Computed values

Li2Zr9C6O6 [C2/m] was studied in DFT (r2SCAN), where its volume per atom equals 12.6 A^3/atom. ThSc$_9$N$_{10}$ [#65] was studied in DFT (r2SCAN), where its shear modulus equals 136 GPa and its elastic modulus (E) equals 332 GPa. Within DFT (r2SCAN), Pt$_2$Ni [#164] is found to have a shear modulus of 91 GPa and an elastic modulus (E) of 242 GPa. Within DFT (r2SCAN), interstitial helium (He$_{i}$) in Ga$_{16}$Os$_6$Lu$_6$Si [#225] is found to have a binding energy of a single interstitial He atom of -0.39 eV, a change in cell volume induced by one extra helium atom of 7.6 Å³ and a change in total magnetization of the cell upon insertion of one He atom of 0.00 Bohr magnetons. SnCuKTe$_2$ [#62] was studied in r2SCAN+rVV10, where its calculated E$_{gap}$ equals 0.83 eV. CaMoO4 [I41/amd] was studied in hybrid DFT (HSE06), where its calculated E$_{gap}$ equals 5.28 eV. When CaMoO4 (I41/a) is measured, the band gap is 3.87 eV (powder, optical band gap). WBSe$_3$ [#160] was studied in HSE06+D3, where its magnetization M equals 0.00 μ_B/atom. The (110) surface plane of Gd$_3$Si$_6$N$_{11}$ [#100] was studied in DFT (r2SCAN), where its surface energy equals 2.37 J m-2. Sc3B5Bi [P-6m2] was studied in DFT (r2SCAN), where its magnetization M equals 0.00 μ_B/atom. Within DFT (r2SCAN), BeNiNb$_4$Ta$_4$Si$_2$ [#125] is found to have a D$_{calc}$ of 10.74 g/cc, an E$_{hull}$ (compound itself excluded from the hull) of 17 meV per atom, a cohesive energy (E$_{coh}$) of 6.75 eV/atom and an electronic DOS g(E$_F$) of 0.59 per eV per atom. Ti$_8$ScN$_9$ [#139] was studied in DFT (r2SCAN), where its B$_0$ equals 285 GPa. ZnAgTlGeS$_4$ [#82] was studied in r2SCAN+rVV10, where its magnetization M equals 0.00 μ_B/atom. ZrHf$_2$Sc$_2$Si$_3$ [#63] was studied in DFT (r2SCAN), where its volume per atom equals 19.0 A^3/atom. Mo$_2$SeS$_3$ [#156] was studied in HSE06+D3, where its formation energy from the elements equals -0.91 eV/atom. Within r2SCANh, Ca4SiTe2 [I-42d] is found to have a volume per atom of 29.2 A^3/atom. Al$_2$Ga$_2$Ge$_3$SiSe$_4$ [#160] was studied in hybrid DFT (HSE06), where its calculated E$_{gap}$ equals 1.34 eV. Within DFT (r2SCAN), the (132) surface plane of CoTc$_3$Th$_2$Si$_4$ [#68] (ISPIN = 1) is found to have a surface energy of 1.75 J m-2. Within DFT (r2SCAN), Au$_3$K$_2$Si$_4$O$_8$ [#191] is found to have a formation energy from the elements of -2.19 eV/atom. Within DFT (r2SCAN), the neutral bismuth vacancy (V$_{Bi}$) in RuBiO$_4$ [#14] (under bismuth-rich conditions) is found to have a defect formation enthalpy ΔH$_f$ of 5.28 eV. Within DFT (LDA), VNb$_4$Ti$_4$Na$_2$N$_{11}$ [#166] (remark: the magnetic order is undecided) is found to have a magnetization M of 0.00 μ_B/atom. gallium orthotantalate [#12] was studied in DFT (r2SCAN), where its volume per atom equals 12.4 A^3/atom. The (10$\bar{1}$0) surface plane of Sn$_3$Au$_2$IrNa$_3$ [#189] was studied in DFT (r2SCAN), where its electron work function equals 3.09 eV. BaPbTeSe [P4mm] was studied in r2SCAN+rVV10, where its shear modulus equals 14 GPa and its elastic modulus (E) equals 36 GPa. Within r2SCAN+rVV10, Sn$_2$Ru$_{10}$Ti$_5$Si$_3$ [#12] is found to have a formation energy from the elements of -0.83 eV/atom. Within G0W0 with spin-orbit coupling, BeGeAs2 [Pca21] is found to have a calculated E$_{gap}$ of 1.37 eV. The (100) surface plane of Ir$_5$Ge [#12] (slab: large) was studied in DFT (r2SCAN), where its energy of adsorption of H$_2$O (r²SCAN meta-GGA) equals -0.52 eV, its energy of adsorption of NH$_3$ (r²SCAN meta-GGA) equals -1.15 eV and its adsorption energy of H$_2$O relative to that of NH$_3$ at the r²SCAN level equals 0.63 eV. Within r2SCAN+D4, dibismuth tetroxide [#15] is found to have a D$_{calc}$ of 9.47 g/cc and an E$_{hull}$ (compound itself excluded from the hull) of -10 meV per atom. Within r2SCAN+rVV10, monoclinic copper germanium sulphide is found to have a formation energy from the elements of -0.42 eV/atom. Experimentally, it has a formation enthalpy of -214 kJ/mol (by electromotive force measurements). The (0001) surface of Ag3F4 [R-3m] was studied in r2SCAN+rVV10, where its surface energy equals 0.36 J m-2. Within DFT (r2SCAN), Co$_2$ScSi [#63] is found to have a D$_{calc}$ of 5.83 g/cc, an E$_{hull}$ (compound itself excluded from the hull) of 80 meV per atom, a cohesive energy (E$_{coh}$) of 5.05 eV/atom and an electronic DOS g(E$_F$) of 0.52 per eV per atom. Within DFT (r2SCAN), Al$_8$Fe$_9$Y$_2$ [#166] is found to have a maximum local magnetic moment of 2.39 Bohr magnetons, a magnetisation μ$_{0M}$ of 0.75 T, a Fermi-level spin polarization magnitude of 1 % and a ferromagnetic stabilization energy relative to the lowest competing magnetic order of 12 meV per magnetic atom. NiMg$_3$O$_4$ [#59] was studied in r2SCAN+U (remark: the magnetic order is undecided), where its magnetization M equals 0.00 μ_B/atom.